Calculated properties

## Mn₃CoP₄O₁₆ in Pm
PBE+U results
volume: 12 Å³/atom

## zirconium aluminum carbide (Zr₂Al₃C₄) in P6₃/mmc, [0001], [112̄0] shear strain component = +1.5%
r2SCAN results
mean distance to the nearest neighbour: 2.103 Å
shortest distance from Al to its first shell of neighbours: 1.933 Å
longest distance from Al to its first shell of neighbours: 2.056 Å

## Sn2ZrTiO6 in Amm2
PBE results
formation energy: -2.4 eV/atom

## Bi₂TeI in R3̄m, (0001)-plane biaxial strain: -1.2%
PET-MAD-S 1.6+D3(BJ) (machine-learned potential) results
energy relative to the unstrained cell: 1.586 meV/atom
mean in-plane stress, positive in tension: -0.558 GPa

## manganese chromium vanadium oxide (Mn₂CrVO₆) in P2₁/m
PBE+U results
volume: 10 Å³/atom

## hafnium titanium sulfide (HfTiS₄), nanosheet, strained +3% along both in-plane axes
PBE results
mean in-plane stress, positive in tension: 2.510 N/m

## W₄SeS₇ in R3m, (0001)-plane biaxial strain: +1%
SevenNet-l3i5+D3(BJ) (machine-learned potential) results
volume: 18 Å³/atom

## GeSi₁₁C₂ in R3m, (0001)-plane biaxial strain: +2.4%
PET-OMat-S (machine-learned potential) results
energy relative to the unstrained cell: 11.75 meV/atom
mean in-plane stress, positive in tension: 4.320 GPa

## cadmium manganese telluride (CdMn₃Te₄) in P3̄m1
optB86b-vdW results
remark: doubtful
density of states within about 0.2 eV of the Fermi level: 0.271 states/eV per atom
spin polarisation near the Fermi level: 8.28 %

## magnesium cadmium oxide (Mg₂CdO₃) in C2/m, (100)-plane biaxial strain: -0.75%
LDA results
volume: 10 Å³/atom

## magnesium metaniobate (MgNb₂O₆) in P4̄2₁m
HSE06@PBE results
calculated band gap: 4.4 eV
lab value: MgNb2O6 (Pbcn): optical gap 4.2 eV (single crystal, 15 K, optical absorption edge)

## MoReS₂Se₂ in P6̄m2, (0001)-plane biaxial strain: +3.6%, cell clamped out of plane
PBE results
density of states within about 0.2 eV of the Fermi level: 0.625 states/eV per atom